Computed values

RPBE run on trigonal ruthenium iridium phosphide Ru2IrP2(0001) (P-3m1) finished: dissociative adsorption barrier of gas-phase H2 (RPBE) = 0.10 eV, RPBE transition-state energy for H2 dissociation = 0.10 eV, E_ads(dissociated H2, adjacent fragments, RPBE) = -0.32 eV
r2SCAN+rVV10 run on parascandolaite (F3KMg) finished: hole self-trapping energy = 1.29 eV, separation between the STH level and the top of the valence band = 4.01 eV
PBE run on cubic lanthanum germanide La3Ge (Pm-3m) finished: net spin moment = 0.00 μ_B/atom
r2SCAN run on SrCdF4 (P4/mmm) finished: net spin moment = 0.00 μ_B/atom
r2SCAN run on tetragonal europium scandium antimonide EuScSb (I4/mmm) finished: net spin moment = 2.69 μ_B/atom
r2SCAN+rVV10 run on MoNi4 (I4/m) finished: average volume per atom = 11.2 Å³/atom; vs experiment: volume 11.66 Å³/atom (diffraction)
HSE06 run on orthorhombic Cl16F16K7NaSc8 (Fmm2) finished: computed bandgap = 6.00 eV
VASP (PBEsol with hybrid band edges) run on GaSb, doped with 10^17.9 cm⁻³ Zn, grown at 700 °C with anion share 0.5 finished: log₁₀(p/cm⁻³) = 18.57, acceptor binding energy = 0.0107 eV, dopant chemical potential relative to saturation = -0.890 eV
VASP (PBEsol, Makov-Payne) run on ZrO2 with an O vacancy on a threefold site next to Sr (Δμ(O) = −4.5 eV) finished: thermal ionisation energy of the first trapped electron = 0.636 eV, effective electron correlation energy U = 0.692 eV, BE = 1.50 eV
VASP (PBEsol) run on diamond (C), doped with 10^18.5 cm⁻³ B, grown at 1500 °C (remark: in holes, at the solubility limit) finished: log10 of the maximum achievable doping in cm⁻³ = 19.70
HSE06, with the vacuum from r2SCAN+rVV10 run on monoclinic I2NbO(1 0 0) (C2) finished: ionization potential from the HSE06 hybrid functional = 5.74 eV, electron affinity χ of the lowest-energy surface calculated with HSE06 = 4.03 eV
r2SCAN+rVV10 run on CuScS2 (P2/m), (001) surface finished: ionisation potential from a semi-local functional = 5.08 eV, EA (semi-local DFT) = 4.22 eV